{"compound": "TaNi6Ga", "space_group": "P-6m2", "method": "r2SCAN", "mean atomic volume [Å^3/atom]": 11.5}
{"compound": "hexagonal Mg3BN3", "system": "-0.8% biaxial strain in the (10-10) plane", "observed": "unstrained Mg3BN3 (P63/mmc): volume = 12.46 Å³/atom (diffraction)", "method": "PBEsol", "mean atomic volume [Å^3/atom]": 12.3}
{"compound": "AuAlS2", "space_group": "R-3m", "system": "-1% biaxial strain in the (0001) plane", "method": "PBEsol", "mean atomic volume [Å^3/atom]": 18.7}
{"compound": "RbCdIrBr4Cl2", "space_group": "C2", "method": "HISS", "mean atomic volume [Å^3/atom]": 32.9}
{"compound": "AuInSn", "space_group": "P63mc", "method": "r2SCAN+rVV10", "mean atomic volume [Å^3/atom]": 23.9}
{"compound": "K2CaHfS4", "space_group": "P2/m", "method": "HSE06", "mean atomic volume [Å^3/atom]": 24.7}
{"compound": "MgS", "space_group": "P63mc", "system": "at 10 GPa", "observed": "MgS (Fm-3m) at ambient pressure: volume = 17.61 Å³/atom (diffraction)", "method": "PBEsol", "mean atomic volume [Å^3/atom]": 19.8}
{"compound": "HfTeS4", "space_group": "C2/m", "method": "vdW-DF3-opt2", "mean atomic volume [Å^3/atom]": 23.3}
{"compound": "Ti2CuZn", "space_group": "Cmmm", "method": "HSE06", "mean atomic volume [Å^3/atom]": 15.2}
{"compound": "NbRhCu4", "space_group": "F-43m", "system": "at 3 GPa", "method": "r2SCAN-L", "mean atomic volume [Å^3/atom]": 12.7}
{"compound": "Pb2Zn3CdO6", "space_group": "C2", "method": "HSE06", "mean atomic volume [Å^3/atom]": 13.4}
{"compound": "InBiO2", "space_group": "R-3m", "method": "HSE06", "mean atomic volume [Å^3/atom]": 16.6}